DFT results

CaGeB3 (C2/m) was studied in PBE, where its mean atomic volume equals 13.4 Å³/atom.
Within r²SCAN, the uranium nickel phosphide UNiP (P6$_3$/mmc) is found to have a mean atomic volume of 17.2 Å³/atom.
Within r²SCAN, the tantalum tungsten boride TaWB$_2$ (Amm2) is found to have a mean atomic volume of 10.8 Å³/atom.
the lithium strontium rhenium nitride LiSr$_2$ReN$_4$ (P2$_1$/m) was studied in r²SCAN, where its mean atomic volume equals 14.9 Å³/atom.
intermetallic Ba$_2$Rh$_4$GaSn (P$\bar{3}$m1) was studied in r2SCAN+rVV10, where its mean atomic volume equals 24.1 Å³/atom.
Within HSE06, tetragonal EuNbO$_4$ is found to have a mean atomic volume of 12.8 Å³/atom.
Within r²SCAN, LuO(OH) (Pmn2$_1$) is found to have a mean atomic volume of 10.9 Å³/atom.
the sodium terbium hafnium oxide NaTbHf$_2$O$_6$ (Imm2) was studied in r²SCAN, where its mean atomic volume equals 12.8 Å³/atom.
Within r²SCAN, the calcium zirconium oxide Ca$_2$Zr$_5$O$_{12}$ (P1) is found to have a mean atomic volume of 12.6 Å³/atom.
Within r²SCAN, double perovskite Ca$_2$FeOsO$_6$ (P2$_1$/c) is found to have a mean atomic volume of 11.4 Å³/atom.
Within PBE, the magnesium vanadium oxide MgV$_2$O$_6$ (C2/m) is found to have a mean atomic volume of 15.1 Å³/atom.
Within r²SCAN, Ba$_2$PdTeO$_6$ (Fm$\bar{3}$m) is found to have a mean atomic volume of 14.2 Å³/atom.
the potassium platinum indium sulfide KPt$_2$InS$_6$ (C2/m) was studied in r²SCAN, where its mean atomic volume equals 26.0 Å³/atom.
the mercury fluoride HgF$_2$ (Pnma) was studied in r²SCAN, where its mean atomic volume equals 13.4 Å³/atom. Experimentally, HgF2 (Fm-3m) has a volume of 14.17 Å³/atom (diffraction).
Within r2SCANh, SrMgCdP2 (P3m1) is found to have a mean atomic volume of 23.5 Å³/atom.
Within r²SCAN, ScCuGe (R3m) is found to have a mean atomic volume of 16.5 Å³/atom.